Simulation summary

HSE predicts that a neutral Zn monovacancy (V_{Zn}) (next to 2 Zn) in Sr₃Zn₃Al intermetallic (P1̄) (28-atom host supercell, chemical potentials taken from the elemental phases) (remark: doubtful: it includes the strain energy of another functional's geometry) has an E_form of 0.62 eV.
MACE-MPA-0 (machine-learned potential) predicts that AlTaO4 (P2/c) has a mean atomic volume of 10.4 Å3/atom. Experimentally, AlTaO4 (C2/m) has a volume of 11.73 Å³/atom (diffraction).
rVV10 gives NbSn3S8 (C2/m) an average DOS within approximately ±0.4 eV of the Fermi level of 0.252 states/eV per atom, a shear modulus (VRH average) of 20.81 GPa, a Young's modulus (Voigt–Reuss–Hill average) of 52.52 GPa and a Hill-averaged Poisson ratio of 0.262.
r²SCAN predicts that a neutral vanadium antisite on the Co site in vanadium cobalt silicide (VCoSi) (P6̄2m) (supercell of 27 atoms) (remark: doubtful) has an average DOS within approximately ±0.4 eV of the Fermi level of 0.673 states/eV per atom, a degree of spin polarisation around EF of 24.42 %, a total magnetization of the cell of 11.51 μB and a largest local spin magnetic moment μ_spin of 1.132 μB.
GGA-PBEsol gives sodium strontium orthoborate (C2/m) a shear modulus (VRH average) of 36.10 GPa, a Young's modulus (Voigt–Reuss–Hill average) of 94.00 GPa, a Hill-averaged Poisson ratio of 0.302, a longitudinal sound speed in the polycrystalline material of 5.735 km s⁻¹, a transverse elastic wave velocity in the polycrystal of 3.054 km s⁻¹ and a Debye temperature from elastic wave velocities of 442.3 K.
GGA-PBEsol predicts that a (100)-oriented surface of gadolinium cobalt boride (GdCo₂B₂) (I4/mmm) (8.8 Å slab) has an E_surf of 2.93 J m⁻².
r²SCAN+rVV10 predicts that a (101̄1)-oriented surface of RaAs₂O₆ (P3̄1m) (10.4 Å slab) has an electron affinity (EA) of 3.30 eV.
r²SCAN predicts that Mg2GePbP4 (I-4) has an E_form of -0.30 eV atom⁻¹.
r²SCAN-L predicts that InGa₃As₃Bi (Cm) has an average DOS within approximately ±0.4 eV of the Fermi level of 0.159 states/eV per atom.
r²SCAN+rVV10 predicts that Ni substituting for Pt (Ni_{Pt}) in Mg₅Rh₂Pt intermetallic (Pbam) (sublattice concentration 1/4) has a ΔE_sub of 1.78 eV.
HSE12 predicts that MgZnSSe (Pm) has a calculated maximum gap around the Fermi energy of 3.395 eV and a calculated gap between the highest occupied and lowest unoccupied levels of 3.395 eV.
r²SCAN+D3(BJ) gives Hf₂Se₃Te (Pm) a unit cell dimension a of 6.427 angstrom, a unit-cell edge length b of 3.806 angstrom and a cell length c of 6.590 angstrom.